Calculated properties

Sb₂Te₃, nanosheet, biaxial in-plane strain ε = -0.5% by PBE+D3(BJ) -> calculated E_gap 0.78 eV
BaCu₃O₄ (space group No. 65), +3% biaxial strain in (001), no Poisson relaxation by r2SCAN+D3(BJ) -> calculated E_gap 0.00 eV
Mg₅ZnS₆ (space group No. 12) by HSE06@PBE -> calculated E_gap 2.92 eV
VSe₂ (space group No. 164), 3 GPa by LDA -> calculated E_gap 0.00 eV
GaAl₂As₃ (space group No. 156), biaxially strained by +1.5% in the (0001) plane by GW (G0W0 from PBE) -> calculated E_gap 1.53 eV
wurtzite MgTe, biaxially strained by +1.6% in the (112̄0) plane by PBE -> calculated E_gap 2.19 eV [observed: unstrained MgTe (β, wurtzite, P63mc): band gap = 3.49 eV (direct)]
cubic Laves phase MgZn₂, -3% biaxial strain in (001), no Poisson relaxation by revPBE -> calculated E_gap 0.00 eV [observed: unstrained MgZn2 (P63/mmc): band gap = 0 eV (metallic, no gap)]
CaTiO₃ (space group No. 38) by PBE0 -> calculated E_gap 4.53 eV [observed: CaTiO3 (Pnma): band gap = 3.5 eV (powder)]
PbHgS₂ (space group No. 156), in the PbCdS₂ lattice by r2SCAN (remark: doubtful) -> calculated E_gap 0.95 eV
Cu2ZnZrS4 (space group I-4) by HSE06 -> calculated E_gap 2.15 eV
RhFeCoSi (space group No. 216) by LDA -> calculated E_gap 0.00 eV
Y₂GaInN₄ (space group No. 119), in the Y₂ScInN₄ lattice by AM05 -> calculated E_gap 0.85 eV
Heusler Co₂FeIn by r2SCAN -> calculated E_gap 0.00 eV
TaNb5As2P4 (space group Imm2) by SCAN -> calculated E_gap 0.00 eV
HfSeTe (space group No. 10), +2.4% axial strain in the [100] direction by PBE0 -> calculated E_gap 0.00 eV
HgIn (space group R-3m), -1.5% biaxial strain in the (0001) plane by PBEsol -> calculated E_gap 0.00 eV [observed: unstrained HgIn (R-3m): band gap = 0 eV (a metal, no gap)]
PbZnSTe (space group R3m), on the lattice of HgZnSTe by r2SCAN -> calculated E_gap 0.56 eV
ordered Hf₀.₇₅Zr₀.₂₅O₂ (space group No. 25), biaxially strained by +1.6% in the (001) plane by PBEsol -> calculated E_gap 4.00 eV
ordered Hf₀.₅Zr₀.₅O₂ (space group No. 115), 3 GPa by vdW-DF-C09 -> calculated E_gap 4.15 eV
CuAu-ordered GaAlN2 (space group P-4m2) by HSE06@PBE -> calculated E_gap 4.17 eV
CoNiGe₄ (space group No. 166), in the RuNiGe₄ lattice by r2SCAN -> calculated E_gap 0.00 eV
ordered InP₀.₅Sb₀.₅ (space group No. 156), in the In₂AsSb lattice by PBEsol+D3(BJ) -> calculated E_gap 0.00 eV
TiNbN2 (space group P-6m2), +1% uniaxial strain along [0001] by PBEsol -> calculated E_gap 0.00 eV
Ge2N2O (space group Cmc21), -1.5% uniaxial strain along [001] by PBEsol -> calculated E_gap 2.71 eV